Simulation summary

The (110) surface of Ta2ReRu (space group Fm-3m) (9.0 Å film) was studied in SevenNet-l3i5 (machine-learned potential), where its E_surf equals 2.22 J m⁻².
Measurements on ZnO (F-43m) find a = 4.47 Å (zinc-blende). Within DFT (PBEsol), B3 zinc(II) oxide is found to have a lattice parameter a of 4.551 Å.
Within DFT (PBEsol), mercury on the aluminum site in ordered Sc0.75Al0.25N (space group R-3m, rhombohedral) (substitution level 1/4) is found to have a substitution energy of 6.83 eV.
Manganese on the ruthenium site in LaRu2Al2B (space group P4/mmm, tetragonal) (substitution level 1/8) was studied in DFT (PBEsol), where its lattice parameter a equals 4.172 Å, its cell length c equals 5.608 Å, its mean dopant-site bond length (CN = 2) equals 2.016 Å and its relative change in volume per atom equals -0.872 %.
Within DFT (PBE), a (110)-oriented surface of cubic boron monoarsenide (13.5 Å thick film) is found to have a CBM depth below vacuum of 4.54 eV.
MoSiC2 (space group P-4m2, tetragonal) was studied in DFT (PBEsol), where its N(E) within ~0.4 eV of E_F equals 0.633 states/eV per atom.
Within DFT (PBE), a neutral tellurium vacancy in a sheet of B2S2Te (35-atom supercell, elemental reference states) is found to have a formation energy of 0.16 eV.
The (010) surface of SnGeTe2 (space group Cm) (6.5 Å film) was studied in DFT (PBEsol), where its ionisation energy equals 4.52 eV.
Within PBE+D3(BJ), a 2D sheet of TaWS4 (space group Pmma, orthorhombic) (1-layer slab) is found to have a WF of 5.81 eV.
Within DFT (PBEsol), Mg2Zn2S3Se (space group P3m1, trigonal) is found to have a volume per atom of 21.7 Å³ per atom.
Within DFT-LDA, a (010)-oriented surface of WVO4 (space group Cmmm, orthorhombic) (6.7 Å thick film) is found to have an E_surf of 1.15 J m⁻².
Experiment gives GeO2 (P3221) a band gap of 6.6 eV (hexagonal, quartz type). Within HSE06@PBE, α-quartz GeO2 (space group P3221) is found to have a calculated smallest valence-to-conduction band gap at the same k-point of 4.941 eV.
AlInO3 (space group R3c, rhombohedral) was studied in PBEsol+D3(BJ), where its longitudinal acoustic velocity (polycrystalline average) equals 7.140 km/s, its polycrystalline transverse sound velocity equals 4.117 km/s and its Debye temperature Θ_D from the average sound velocity equals 630.4 K.
A 2D sheet of SnBiSbTe4 (space group R3m, rhombohedral) (1-layer slab) was studied in optB88-vdW (remark: doubtful), where its CBM depth below vacuum equals 4.45 eV.
A (11-20)-oriented surface of RuNiSi4 (space group R-3m, rhombohedral) (5.8 Å thick film) was studied in DFT (PBEsol), where its average distance from each atom to its closest neighbor equals 2.319 Å, its z_max − z_min of the slab's atomic positions equals 3.969 Å and its minimum atomic pair distance r_min equals 2.283 Å.
The neutral oxygen interstitial in ordered Ga0.5Al0.5P (space group R3m, rhombohedral) (28-atom supercell under +4.5% (0001) biaxial strain ({111} of the parent cubic lattice), pure-element chemical potentials) was studied in DFT (PBE) (remark: doubtful: it includes the strain energy of another functional's geometry), where its formation energy equals -2.01 eV.
As measured, ZnTe (F-43m) has a = 6.101 Å (powder, X-ray diffraction). zinc-blende ZnTe was studied in DFT (PBE), where its lattice parameter a equals 6.182 Å.
A sheet of VOCl (space group Pmmn) (2 layers) was studied in r2SCAN+D3(BJ), where its cleavage energy E_cl equals 0.26 J m⁻².
Within SevenNet-l3i5 (machine-learned potential), vanadium on the tantalum site (3-fold site) in Ta2Nb2C3 (space group R3m, rhombohedral) (substitution level 1/8) is found to have a substitution energy of 0.31 eV.
Zinc on the aluminum site in Ge2SbAlTe5 (space group P3m1, trigonal) (substitution level 1/4) was studied in rev-vdW-DF2 (remark: doubtful: it includes the strain energy of another functional's geometry), where its substitution energy equals 0.54 eV.
Si6Ge5Sn (space group P3m1) was studied in DFT (PBEsol), where its formation energy from the elements equals 0.06 eV/atom.
The (001) surface of rock-salt NaF (space group Fm-3m) (11.4 Å film) was studied in DFT (PBE), where its ionisation energy equals 6.80 eV.
Within PBE+D3(BJ), NbWS3Se (space group P3m1, trigonal) is found to have a stiffness matrix element C44 of 13.83 GPa.
Within MACE-MPA-0 (machine-learned potential), the (010) surface of NbW2Mo3 (space group Amm2) (9.0 Å film) is found to have an E_surf of 2.95 J m⁻².
Within HSEsol, a (11-20)-oriented surface of In3PAsSb (space group P3m1, trigonal) (4.4 Å thick film) is found to have a calculated smallest valence-to-conduction band gap at the same k-point of 2.231 eV.
Within DFT (PBEsol), a (11-20)-oriented surface of titanium monoaluminide (TiAl) (space group P-6m2, hexagonal) (4.3 Å thick film) is found to have a WF of 3.81 eV.
A neutral silicon-on-tin antisite in Mg2SnSiN4 (space group I-4, tetragonal) (40-atom supercell, elemental reference states) was studied in PBE+D3(BJ) (remark: doubtful: the cell isn't fully relaxed), where its formation energy equals -3.10 eV.
Within DFT (PBE), ScAlGa2S6 (space group R3, rhombohedral) is found to have a density of 3.494 g/cm3, an average nearest-neighbor distance around Sc (CN = 6) of 2.571 Å and an average nearest-neighbor distance around Al (CN = 6) of 2.426 Å.
Within PET-OMAD-S (machine-learned potential), TiAlC2 (space group R-3m, rhombohedral) is found to have a B_0 of 255 GPa.
Within rev-vdW-DF2, Ge2NBr (space group Pmn21, orthorhombic) is found to have a calculated smallest valence-to-conduction band gap at the same k-point of 1.057 eV.
Within DFT (PBE), Sb substituting for Ca in Li3CaMnN3 (space group R-3) (1 in 4) is found to have a total spin moment per cell of 0.998 μB and a maximum atom-resolved spin moment of 2.316 μB.
The (100) surface of ZrO2 (space group P42/nmc) (9.0 Å film) was studied in DFT (PBEsol), where its ionisation energy equals 5.15 eV.